First-principles data

When VMoSSe3 (#156) is calculated with HSE06+D3(BJ), the largest spin moment on one atom is 1.141 μB.

When rhombohedral BaTiO3 (R3m) (+1.5% uniaxial strain along [11-20]) is calculated with SevenNet-l3i5 (machine-learned potential), the energy relative to the unstrained cell is 0.372 meV/atom and the uniaxial stress, positive in tension is 0.621 GPa.

As measured, unstrained ZnS (4-layer polytype, P63mc) has a volume of 19.81 Å³/atom (diffraction). When 4H-ZnS (#186) (+3.6% biaxial strain in the (0001) plane) is calculated with PET-OMat-S (machine-learned potential), the volume is 21.3 Å³/atom.

Experimentally, unstrained Pt (Fm-3m) has a volume of 15.09 Å³/atom (diffraction). When Pt (Fm-3m) (+2.25% biaxial strain in the (111) plane) is calculated with r2SCAN meta-GGA, the volume is 15.6 Å³/atom.

We ran r2SCAN meta-GGA on KCd2InSe4 (#121) (remark: doubtful) and found that its mean electronic relative permittivity is 5.938 and its long-wavelength refractive index (mean over directions) is 2.437.

In the lab, unstrained Fe3Si (Fm-3m) shows a band gap of 0 eV (metallic, no gap). When gupeiite (Fe3Si) (-0.8% uniaxial strain along [001]) is calculated with HSE06 hybrid DFT, the calculated band gap is 0.00 eV.

We ran r2SCAN+rVV10 on CdSbP (#156) and found that its formation energy is 0.10 eV/atom.

Measurements on unstrained SiO2 (P42/mnm) find an optical gap of 8.75 eV (single crystal, 290 K, optical absorption threshold). When SiO2 (#72) (-1.2% biaxial strain in the (010) plane) is calculated with HISS, the calculated smallest direct gap is 8.924 eV.

When CuAl3 (#12) is calculated with DFT (PBEsol), the calculated band gap is 0.00 eV.

We ran PET-OMat-S (machine-learned potential) on Ti2TaNi (#123) and found that its formation energy is -0.19 eV/atom.

We ran rSCAN on InSnSb (#186) and found that its formation energy is 0.01 eV/atom.

We ran PET-MAD-S 1.6 (machine-learned potential) on BeCdSe2 (#31) and found that its volume is 22.2 Å³/atom.

When YScAlN3 (#156) is calculated with r2SCAN meta-GGA, the lattice constant a is 3.194 Å, the lattice constant c is 7.759 Å, the density is 4.915 g/cm³, the mean distance to the nearest neighbour is 2.221 Å, the shortest distance from Al to its first shell of neighbours is 2.150 Å and the longest distance from Al to its first shell of neighbours is 2.160 Å.

When Cu2VTe3S (#8) is calculated with rVV10, the formation energy is -0.24 eV/atom.

When zinc-blende MgSe (F-43m) (+2.25% biaxial strain in the (111) plane, other dimensions held) is calculated with PET-MAD-S 1.6 (machine-learned potential) (remark: without LO-TO splitting), the highest zone-center phonon frequency is 261 cm-1.

We ran HSEsol on cubic Sr2Si (Fm-3m) (+1.6% biaxial strain in the (001) plane) and found that its calculated band gap is 0.71 eV.

We ran DFT (PBEsol) on Na2YBiTe2Se2 (#10) and found that its longitudinal speed of sound in a polycrystal is 3.344 km/s, its transverse speed of sound in a polycrystal is 1.930 km/s and its elastic Debye temperature is 208.1 K.

We ran PET-OMat-S (machine-learned potential) on Cd3HgSb4As4 (#160) and found that its formation energy is 0.09 eV/atom.

We ran DFT-LDA on Hf2GeN4 (#122) and found that its volume is 12.3 Å³/atom.

When TiMo (#227) is calculated with HSE06 hybrid DFT, the formation energy is 0.00 eV/atom.

We ran HSE03 on Mn2FeSi (F-43m) (on the lattice of Mn2FeGe) and found that its calculated band gap is 0.00 eV.

We ran rVV10 on Co2NiSn3 (C2/m) and found that its density of states within about 0.2 eV of the Fermi level is 0.669 states/eV per atom.

We ran optPBE-vdW on ordered In0.75Ga0.25 (#221) (remark: without LO-TO splitting) and found that its highest zone-center phonon frequency is 104 cm-1.

When chalcopyrite AgTlSe2 is calculated with MS-PBEl, the formation energy is -0.15 eV/atom.

When ordered Cd0.75Zn0.25Te (#6) is calculated with r2SCAN+SOC (remark: doubtful: it includes the strain energy of another functional's geometry), the formation energy is -0.54 eV/atom.

When Sr2CaSbBr2Cl (#123) is calculated with MS1, the formation energy is -1.92 eV/atom.

When Ga4N3P (#6) (on the lattice of Al4N3P) is calculated with DFT-LDA, the calculated band gap is 0.00 eV.

We ran r2SCAN meta-GGA on CaPdZnGe (#160) and found that its phonon-limited resistivity at 300 K is 37.2 μΩ cm.

When HfTiNS (#186) is calculated with mBEEF, the formation energy is -1.59 eV/atom.

Experimentally, TaMoN (P4/nmm) has a volume of 12.34 Å³/atom (diffraction). We ran DFT (PBEsol) on TaMoN (P4/nmm) and found that its volume is 12.1 Å³/atom.

We ran N12-SX on Hf4NiSi (#97) and found that its calculated band gap is 0.00 eV.

We ran r2SCAN+SOC on Rh3Al (#194) and found that its formation energy is -0.50 eV/atom.